Calculated properties

In the lab, PbS (Fm-3m) shows a volume of 25.91 Å³/atom (150 K, diffraction). r²SCAN+SOC predicts that galena (PbS) [Fm-3m] has a mean atomic volume of 26.3 Å³ per atom.
r²SCAN+D3(BJ) predicts that Ag$_5$PS$_4$I$_2$ [Amm2, orthorhombic] ((001) plane strained biaxially by -1%) has a theoretical band gap of 1.51 eV.
In experiments on unstrained SnO2 (rutile, P42/mnm), the band gap is 3.8 eV (powder, UV-vis-NIR diffuse reflectance). GW (G0W0@PBEsol) gives SnO$_2$ [I4$_1$/amd, tetragonal] (using the TiO$_2$ cell parameters) a theoretical band gap of 5.54 eV.
In the lab, unstrained TiO2 (P42/mnm) shows a volume of 10.41 Å³/atom (diffraction). PET-OMat-S (machine-learned potential) gives rutile (TiO$_2$) ((001) plane strained biaxially by +0.75%) a mean atomic volume of 10.8 Å³ per atom.
PBE+U predicts that MnZnK$_2$F$_7$ [Imma, orthorhombic] has a largest atomic spin magnetic moment of 3.830 Bohr magnetons.
PET-OMat-S+D3(BJ) (machine-learned potential) gives GaAuGeSe$_4$ [I$\bar{4}$, tetragonal] (applied [001]–[100] shear of +4.5%) a total energy per atom referenced to zero strain of 4.282 meV per atom and a shearing stress (τ) of 1.291 GPa.
GGA-PBE gives Al$_2$RhRu [P4/mmm, tetragonal] a DOS within ~0.2 eV of E$_F$ of 0.412 states/eV per atom and a Fermi-surface average of v$_F$ of 5.477 10⁵ m/s.
Experiment gives YN (Fm-3m) a band gap of 1.5 eV. WC predicts that YN [P4/nmm] has a theoretical band gap of 1.00 eV.
PET-OMat-S (machine-learned potential) gives Hg$_5$S$_2$Se$_2$Te [I$\bar{4}$m2, tetragonal] (remark: without LO-TO splitting) an ω$_{max}$(Γ) of 224 cm^-1.
PBE+U predicts that Mn$_2$Mg$_3$O$_6$ [R$\bar{3}$c, rhombohedral] has an a of 8.827 angstrom and a c of 10.38 angstrom.
Tersoff (force field) predicts that Ge$_2$Si [I$\bar{4}$m2, tetragonal] ((001) plane strained biaxially by +2%) has a total energy per atom referenced to zero strain of 8.025 meV per atom and an average in-plane stress (σ$_{xx}$ + σ$_{yy}$)/2 (tensile > 0) of 2.890 GPa.
GGA-PBE predicts that Hg$_2$TeS [R$\bar{3}$m, rhombohedral] has a Θ$_D$ (elastic) of 136.9 K.